DFT-HSE06 gives Co<sub>4</sub>Ge<sub>2</sub>Hf<sub>2</sub>Si<sub>2</sub>Ta (Imm2) a mean density of states in a window of roughly ±0.4 eV centred on E<sub>F</sub> of 0.352 states/eV per atom.
DFT-HSE06 predicts that a Si-on-Co substitution (Si<sub>Co</sub>) in L10 CoPt (1 in 16) (remark: doubtful: it includes the strain energy of another functional's geometry) has a substitutional energy of -1.7 eV.
DFT-HSE06 gives a neutral vacancy on the Zr sublattice (V<sub>Zr</sub>) in CrGeZr (P31m) (27-atom cell, from the pure elements) (remark: doubtful: it includes the strain energy of another functional's geometry) a defect formation energy of 3.5 eV.
DFT-HSE06 predicts that the (100) face of titanium monosulfide (TiS) (I4<sub>1</sub>md) (11.2 Å film) has an ionization potential of 4.5 eV.
DFT-PBEsol gives Ge<sub>2</sub>Pd<sub>2</sub>Th (I4/mmm) an average volume per atom of 18 Å^3/atom.
DFT-PBEsol gives the (001) face of Ge<sub>2</sub>La<sub>3</sub>Pt<sub>4</sub> (C2/m) (16.5 Å film) a work function of 3.6 eV.
DFT-HSE06 predicts that the (101) face of bismuth niobate (BiNbO<sub>4</sub>) (I4<sub>1</sub>/a) (9.6 Å film) has a calculated minimum direct energy gap of 4.429 eV. In experiments on bulk BiNbO4 (P-1), the band gap is 3.36 eV (powder, diffuse reflectance).
DFT-HSE06 gives the (11-20) surface of SrCaAu2Zn2 (P-3m1) (6.8 Å film) (remark: doubtful: it includes the strain energy of another functional's geometry) a specific surface energy of 0.8 J m-2.
DFT-r2SCAN gives the (110) face of HfS<sub>3</sub>SeSn (Imm2) (15.6 Å film) a calculated minimum direct energy gap of 0.940 eV.
DFT-HSE06 predicts that the (100) face of AsCdCs (P4/nmm) (6.9 Å film) has a mean nearest-neighbor separation of 3.017 angstrom, an extent of the slab's atomic coordinates along the surface normal of 5.252 angstrom and a shortest nearest-neighbor distance of 2.623 angstrom.
r2SCAN+D3(BJ)-ATM gives AlCaCu<sub>2</sub> (P6<sub>3</sub>/mmc) an E<sub>f</sub> of -0.3 eV atom⁻¹.
HISS predicts that a (110) film of RuIr8 (about 12 Å thick ({100} on the underlying cubic axes), with Ni for the outermost Ir) has a calculated band gap E<sub>g</sub> of 0.0 eV.
DFT (LDA) gives the (100) surface of Bi3Sb2Te2 (C2/m) (14.4 Å film) a work function of 4.0 eV.
r2SCAN+rVV10 predicts that a Br-on-O substitution (Br<sub>O</sub>) (site 3 of 3) in Ba<sub>2</sub>LaO<sub>6</sub>Ru (P-1) (1 in 18) (remark: not the ground state) has a total spin magnetic moment of the cell of 8 Bohr magnetons and a max. atomic spin moment m<sub>s</sub> of 1.737 Bohr magnetons.
DFT-HSE06 predicts that C<sub>6</sub>CrMo<sub>3</sub>Ta<sub>2</sub> (P3m1) has a mean density of states in a window of roughly ±0.4 eV centred on E<sub>F</sub> of 0.319 states/eV per atom.
rev-vdW-DF2 predicts that a C-on-B substitution (C<sub>B</sub>) in B<sub>2</sub>Mo<sub>5</sub>P (Fmmm) (1 in 8) (remark: doubtful: it includes the strain energy of another functional's geometry) has a substitutional energy of 1.6 eV.
DFT-HSE06 predicts that AlIn<sub>2</sub>N<sub>4</sub>Sc (R3m) has a calculated band gap E<sub>g</sub> of 2.8 eV.
DFT (LDA) predicts that the (100) surface of Sc2AgGa2 (P4/mbm) (13.4 Å film) has a mean density of states in a window of roughly ±0.2 eV centred on E<sub>F</sub> of 0.914 states/eV per atom.
DFT-r2SCAN gives Fe<sub>3</sub>LaTa<sub>2</sub> (P4/mmm) (remark: doubtful: the cells may be in different spin or electronic states, so their differences needn't come from the stated change) a mean nearest-neighbor separation of 2.623 angstrom and a shortest nearest-neighbor distance of 2.502 angstrom.
r2SCAN+rVV10+SOC gives the (010) face of AlLa<sub>2</sub>Si (Pmc2<sub>1</sub>) (18.2 Å film) a specific surface energy of 1.3 J m-2.
DFT-HSE06 gives AlGa3Se2S2Te2 (P1) a calculated band gap E<sub>g</sub> of 2.8 eV.
MACE-MPA-0 (machine-learned potential) predicts that the (100) face of MgO<sub>4</sub>Zn<sub>3</sub> (I4/mmm) (8.5 Å film) has a specific surface energy of 0.7 J m-2.
DFT (LDA) predicts that the (010) face of CdMg<sub>2</sub>S<sub>4</sub>Zn (Cm) (8.0 Å film) has a calculated band gap E<sub>g</sub> of 2.5 eV.
BEEF-vdW predicts that a Cd-on-Bi substitution (Cd<sub>Bi</sub>) in BiMnNbO<sub>5</sub> (P1) (1 in 4) has a total spin magnetic moment of the cell of 0.997 Bohr magnetons and a max. atomic spin moment m<sub>s</sub> of 4.465 Bohr magnetons.